First-principles data

| formula | symmetry | method | remark | calculated band gap [eV] | observed |
|---|---|---|---|---|---|
| Zr2TiSi | No. 86 | DFT (r2SCAN) | - | 0.0 | - |
| BiIF2 | No. 156 | DFT (r2SCAN) | - | 1.5 | - |
| chalcopyrite CuGaTe2 | No. 122 | an optimally tuned hybrid with spin-orbit coupling | - | 1.2 | band gap = 1.2 eV |
| Er2OS2 | No. 62 | DFT (r2SCAN) | 4f levels left out | 1.8 | - |
| Ni2ZnSn2 | No. 164 | DFT (r2SCAN) | - | 0.0 | - |
| CuZnP | No. 216 | DFT (PBEsol) | - | 0.0 | - |
| AlSbO3 | R-3 | hybrid DFT (HSE06) | - | 3.9 | - |
| inverse spinel CuFe2O4 | No. 74 | hybrid DFT (HSE06) | - | 2.5 | - |